Computed values

tetragonal Ta8W (space group I4/mmm, #139) | GGA-PBEsol | net spin moment 0.00 Bohr magnetons per atom
cubic Os2NbGa (space group Fm-3m, #225), (211) surface plane | r²SCAN | surface energy σ 2.93 J m-2
cubic Rb2SiF6 (space group Fm-3m, #225) | r2SCAN+rVV10 | modulus of rigidity (G) 10 GPa | Young's modulus of elasticity 27 GPa
K2NiF4-type Ba2ZrO4 | r²SCAN | calculated Eg (direct) 3.77 eV
hexagonal ScWSi (space group P-62m, #189) | r²SCAN | density ρ 8.49 g/cm3 | energy relative to the most stable decomposition products 199 meV per atom | cohesive energy per atom 5.94 eV/atom | electronic DOS g(EF) 0.70 per eV per atom
Ni20AlB14 (space group Fm-3m) | r²SCAN | net spin moment 0.00 Bohr magnetons per atom
rhombohedral Nb7Fe6 (space group R-3m, #166) | r2SCAN+rVV10 | formation energy per atom -0.02 eV/atom
monoclinic ZnSb2F8 (space group C2/m, #12), (20-1) surface plane | r2SCAN+rVV10 | surface energy σ 0.30 J m-2
monoclinic ZrV2Se4 (space group Cm, #8) | r2SCAN+rVV10 | formation energy per atom -1.29 eV/atom
orthorhombic ScO (space group Pmmn, #59), C interstitial defect | GGA-PBEsol | binding energy of an extra carbon atom to the host lattice -0.31 eV | lattice volume expansion due to a single carbon interstitial 5.9 Å³ | Δμ_tot of the cell upon incorporation of a single C atom 0.00 Bohr magnetons
tetragonal HfNbGe (space group I4/mmm, #139) | GGA-PBEsol | formation energy per atom -0.68 eV/atom
Bi7MnSb24Se48 (space group Cm) | HSE | calculated bandgap 0.00 eV
tetragonal Ga4SnSb2Te (space group P-42m, #111) | HSE06+D3 | formation energy per atom -0.16 eV/atom
tetragonal ScCoC2 (space group P4/nmm, #129) | r2SCAN+rVV10 | B0 220 GPa
Y2AgGa (space group Fm-3m), (110) surface | r²SCAN | r²SCAN adsorption energy of H2O -1.08 eV | r²SCAN adsorption energy of NH3 -1.07 eV | adsorption energy of H2O relative to that of NH3 at the r²SCAN level -0.007 eV
Lu2IrIn (space group Fm-3m), (100) surface | r²SCAN | work function 3.26 eV
monoclinic TiAs2O7 (space group C2/c, #15) | HSE | calculated bandgap 4.61 eV
orthorhombic WCoB (space group Pnma, #62) | r²SCAN | modulus of rigidity (G) 215 GPa | Young's modulus of elasticity 537 GPa
CuMnGaS3 (space group Cm) | r2SCAN+rVV10, without spin-orbit coupling, averaged at 300 K, over all directions | avg. mh* 1.22 m₀
rhombohedral Rb2GeTeO6 (space group R3, #146) | r²SCAN | density ρ 5.01 g/cm3 | energy relative to the most stable decomposition products 29 meV per atom | cohesive energy per atom 4.07 eV/atom
C11b NbSi2 (space group I4/mmm) | r²SCAN | V/N 14.7 Å3/atom [lab value: NbSi2 (P6222): volume 14.60 Å³/atom (diffraction)]
sodalite-type Cd4Al6O12Te, (100) surface plane | RPBE | RPBE adsorption energy of H -1.36 eV
pyrite-type PtP2 | HSE | Nv*K* for holes (HSE06) 13.9 | mh* in the lightest direction (HSE06) 0.23 m₀ | largest principal hole effective mass (HSE06) 0.23 m₀ | minimum vertical separation between the two highest valence bands near the VBM (HSE06) 0.55 eV | assured hole complexity factor calculated with the HSE06 hybrid functional 13.9 | assured m*_DOS,h (HSE06) 1.31 m₀
orthorhombic PrFeSi2 (space group Cmcm, #63) | r²SCAN (remark: 4f moments left out) | site magnetic moment (max.) 2.25 Bohr magnetons | magnetisation μ0M 0.00 T | absolute DOS spin polarization at EF 0.00 % | energetic preference for ferromagnetism over the lowest-lying alternative ordering -9 meV per magnetic atom
tetragonal Ni2Pd (space group I4/mmm, #139), Cu interstitial defect | r²SCAN (remark: with one Ni atom pushed out of its site, with the framework broken) | binding energy of an extra copper atom to the host lattice -2.71 eV
Mg2(BO3)F (space group Pnma) | r²SCAN | formation energy per atom -3.10 eV/atom
trigonal LiMgPd2Al2 (space group P-3m1, #164) | r²SCAN | calculated bandgap 0.00 eV
NaAgCl4 (space group P21/c) | r2SCAN+rVV10 | formation energy per atom -1.02 eV/atom
tetragonal BeZnGe2As4 (space group I-4, #82) | r²SCAN (remark: no self-trapped carrier was found) | self-trapping energy of the hole polaron 0.00 eV
uzonite (As4S5), F interstitial defect | the study of a defect (r2SCAN+rVV10, against HSE06's band edges) | defect formation energy at mid-gap under the most favorable growth conditions 0.98 eV | interstitial formation energy at mid-gap (elemental reference) -2.04 eV
tetragonal ordered CuIn0.5Ga0.5Te2 (space group I-4, #82), (100) surface plane | r²SCAN | surface energy σ 0.57 J m-2
cubic Y3Sc2Ga3O12 (space group Ia-3d, #230) | r²SCAN | B0 164 GPa